La3In4Ge (I4/mcm): theory against experiment

### Lattice constant c
| source | value | notes |
|---|---|---|
| r2SCAN meta-GGA | 12.17 Å | calculated |
| DFT (PBEsol) | 11.99 Å | calculated |
| expt. | 11.902 Å | single crystal, single-crystal X-ray diffraction |

### Lattice constant a
| source | value | notes |
|---|---|---|
| DFT (PBEsol) | 8.54 Å | calculated |
| r2SCAN meta-GGA | 8.676 Å | calculated |
| expt. | 8.517 Å | single crystal, single-crystal X-ray diffraction |